Experiment gives Ta2O5 (α, tetragonal) at ambient pressure a density of 8.53 g/cm³ (X-ray). With DFT (PBEsol), we obtain for tantalum(V) oxide (#139) (at 10 GPa) a lattice constant a of 5.219 Å, a length of lattice vector c of 9.105 Å, a ρ of 5.916 g/cm3, a mean nearest-neighbor separation of 1.872 Å and a shortest Ta–X distance (X any atom) of 1.838 Å. With DFT (PBEsol), we obtain for Ru2TaTi (#123) a lattice constant a of 3.064 Å, a length of lattice vector c of 6.300 Å, a ρ of 12.10 g/cm3, a mean nearest-neighbor separation of 2.660 Å, a shortest Ti–X distance (X in the first shell) of 2.641 Å and a d_max from Ti to its first coordination shell of 2.641 Å. Measurements on Cu2Te (Fm-3m) find a = 6.1 Å (fcc cubic). Measurements on Cu2Te (hexagonal, P6/mmm) find a density of 7.27 g/cm³. With DFT (PBE), we obtain for cuprous telluride (#225) a lattice constant a of 6.177 Å, a ρ of 7.178 g/cm3, a mean nearest-neighbor separation of 2.675 Å and a shortest Cu–X distance (X any atom) of 2.675 Å. With DFT (PBEsol), we obtain for SnAuMgAg (#216) (at 1.5 GPa) a lattice constant a of 6.681 Å, a ρ of 9.977 g/cm3, a mean nearest-neighbor separation of 2.893 Å, a shortest Sn–X distance (X in the first shell) of 2.893 Å, a d_max from Sn to its first coordination shell of 2.893 Å and a ΔV/V0 of -1.663 %. With PBE+D3(BJ), we obtain for Ga3InTe4 (#156) (-1% uniaxial strain along [1-100]) a lattice constant a of 4.109 Å, a length of lattice vector c of 16.83 Å, a ρ of 5.594 g/cm3, a mean nearest-neighbor separation of 2.624 Å, a shortest In–X distance (X in the first shell) of 2.613 Å and a d_max from In to its first coordination shell of 2.817 Å. Calculations on HgPbSSe (#160) with DFT (PBEsol) yield a lattice constant a of 4.120 Å, a length of lattice vector c of 19.74 Å, a ρ of 8.909 g/cm3 and a mean nearest-neighbor separation of 2.837 Å. Calculations on Ba2SI2 (#72) (-1.5% uniaxial strain along [010]) with DFT (PBE) yield a lattice constant a of 8.777 Å, a b of 13.29 Å, a length of lattice vector c of 7.895 Å, a ρ of 4.043 g/cm3, a mean nearest-neighbor separation of 3.198 Å and a shortest Ba–X distance (X in the first shell) of 2.994 Å. Calculations on In7Au4Sb (#38) (+1.5% uniaxial strain along [010]) with DFT (PBEsol) yield a lattice constant a of 4.629 Å, a b of 9.465 Å, a length of lattice vector c of 13.02 Å, a ρ of 9.979 g/cm3, a mean nearest-neighbor separation of 2.831 Å and a shortest Sb–X distance (X in the first shell) of 2.849 Å. With DFT (r2SCAN), we obtain for Cd5S2SeTe2 (#160) (-1.5% uniaxial strain along [0001]) a lattice constant a of 4.402 Å, a length of lattice vector c of 53.02 Å, a ρ of 5.377 g/cm3, a mean nearest-neighbor separation of 2.620 Å, a shortest Cd–X distance (X in the first shell) of 2.529 Å and a d_max from Cd to its first coordination shell of 2.821 Å. Calculations on Ta2Se5 (#65) (at 0.5 GPa) with DFT (PBE) yield a lattice constant a of 5.155 Å, a b of 15.50 Å, a length of lattice vector c of 4.998 Å, a ρ of 6.292 g/cm3, a mean nearest-neighbor separation of 2.512 Å and a shortest Ta–X distance (X in the first shell) of 2.475 Å. In experiments on Nb (Im-3m), a = 3.3 Å (293 K, X-ray diffraction) and the density is 8.57 g/cm³ (cubic, 298 K). With DFT (PBE), we obtain for bcc niobium metal a lattice constant a of 3.305 Å, a ρ of 8.547 g/cm3 and a mean nearest-neighbor separation of 2.862 Å. Calculations on Cs2PbO3 (Cmcm) with DFT (PBEsol) yield a lattice constant a of 11.27 Å, a b of 7.758 Å, a length of lattice vector c of 6.075 Å, a ρ of 6.515 g/cm3, a mean nearest-neighbor separation of 2.383 Å and a shortest Pb–X distance (X in the first shell) of 2.044 Å. Calculations on BiBa4As (#63) (+1.5% biaxial strain in the (100) plane) with DFT (PBE) yield a lattice constant a of 7.319 Å, a b of 18.90 Å, a length of lattice vector c of 7.536 Å, a ρ of 5.310 g/cm3, a mean nearest-neighbor separation of 3.526 Å and a shortest Ba–X distance (X in the first shell) of 3.459 Å. Calculations on CaAl2HfO6 (R32) with DFT (PBEsol) yield a lattice constant a of 5.218 Å, a length of lattice vector c of 12.51 Å, a ρ of 6.222 g/cm3, a mean nearest-neighbor separation of 1.935 Å, a shortest O–X distance (X in the first shell) of 1.858 Å and a d_max from O to its first coordination shell of 2.042 Å. When KC (I41/acd) is measured, a = 7.569, c = 14.521 Å (10 K, powder X-ray diffraction) and the density is 1.62 g/cm³ (X-ray). With DFT (PBEsol), we obtain for KC (#142) a lattice constant a of 7.506 Å, a length of lattice vector c of 14.34 Å, a ρ of 1.681 g/cm3, a mean nearest-neighbor separation of 2.114 Å and a shortest K–X distance (X any atom) of 2.962 Å. Calculations on HfSiC2 (#156) (+1% uniaxial strain along [0001]) with DFT (PBEsol) yield a lattice constant a of 3.343 Å, a length of lattice vector c of 5.371 Å, a ρ of 7.365 g/cm3, a mean nearest-neighbor separation of 1.948 Å, a shortest Hf–X distance (X in the first shell) of 2.074 Å and a d_max from Hf to its first coordination shell of 2.233 Å.